{"compound": "strontium platinum oxide (Sr4PtO6)", "space_group": "#167", "method": "DFT-HSE06", "theoretical energy band gap [eV]": 3.95}
{"compound": "Li4Ca2MgSi2N6", "space_group": "#12", "method": "DFT-HSE06", "theoretical energy band gap [eV]": 4.59}
{"compound": "Ca5Al6O14", "space_group": "Cmc21", "method": "DFT-HSE06", "theoretical energy band gap [eV]": 5.99}
{"compound": "benitoite-type BaSi4O9", "method": "DFT-HSE06", "theoretical energy band gap [eV]": 6.24}
{"compound": "In4SbAs3", "space_group": "P-43m", "method": "r2SCAN+rVV10", "theoretical energy band gap [eV]": 0.00}
{"compound": "Tl4GeS4", "space_group": "#9", "method": "DFT-HSE06", "theoretical energy band gap [eV]": 2.32, "experimental value": "Tl4GeS4 (phase not stated): band gap 2.1 eV"}
{"compound": "Ag2HgSnSe2S2", "space_group": "C2", "method": "DFT-r2SCAN", "theoretical energy band gap [eV]": 0.24}
{"compound": "LaTa2SbO9", "space_group": "#63", "method": "DFT-HSE06", "theoretical energy band gap [eV]": 4.63}
{"compound": "Y5AsSe4", "space_group": "Immm", "method": "r2SCAN+rVV10", "theoretical energy band gap [eV]": 0.00}
{"compound": "MnNi6As", "space_group": "P4/mmm", "method": "DFT-r2SCAN", "theoretical energy band gap [eV]": 0.00}
{"compound": "CdAlSbSe", "space_group": "#160", "method": "DD-RSH-CAM with spin-orbit coupling", "theoretical energy band gap [eV]": 1.29}
{"compound": "chalcopyrite-type zinc silicon diphosphide", "method": "r2SCANh", "theoretical energy band gap [eV]": 2.03, "experimental value": "band gap 2.07 eV (chalcopyrite)"}
{"compound": "RaGe6N8", "space_group": "#44", "method": "an optimally tuned hybrid with spin-orbit coupling", "theoretical energy band gap [eV]": 4.57}
{"compound": "titanium oxide (Ti8O13)", "space_group": "#148", "method": "DFT-HSE06", "theoretical energy band gap [eV]": 1.49}
{"compound": "Ba2Ge2Te5", "space_group": "#33", "method": "DFT-HSE06", "theoretical energy band gap [eV]": 1.35}
{"compound": "gamma-Ag2WO4", "space_group": "Fd-3m", "method": "DFT-HSE06", "theoretical energy band gap [eV]": 3.36, "experimental value": "band gap 3.21 eV (powder, diffuse reflectance)"}
{"compound": "Rb2Cr2O7 (rubidium bichromate)", "space_group": "#15", "method": "DFT-HSE06", "theoretical energy band gap [eV]": 4.32}
{"compound": "Y3SbTe2", "space_group": "#71", "method": "r2SCAN+rVV10", "theoretical energy band gap [eV]": 0.00}
{"compound": "K2NiF4-type C2S", "space_group": "#139", "method": "DFT-r2SCAN", "theoretical energy band gap [eV]": 4.92}
{"compound": "Mn3Se2S4", "space_group": "#156", "method": "DFT-HSE06", "theoretical energy band gap [eV]": 0.00}
{"compound": "SmMoO4F", "space_group": "P21/c", "method": "DFT-HSE06", "remark": "4f levels left out", "theoretical energy band gap [eV]": 5.33}
{"compound": "cadmium indium selenide (Cd3In2Se6)", "space_group": "#146", "method": "DFT-HSE06", "theoretical energy band gap [eV]": 1.67}
{"compound": "monoclinic scandium oxide fluoride", "method": "r2SCAN0", "theoretical energy band gap [eV]": 7.58}
{"compound": "BaMg2Sb2", "space_group": "P-3m1", "method": "DFT-HSE06", "theoretical energy band gap [eV]": 1.36}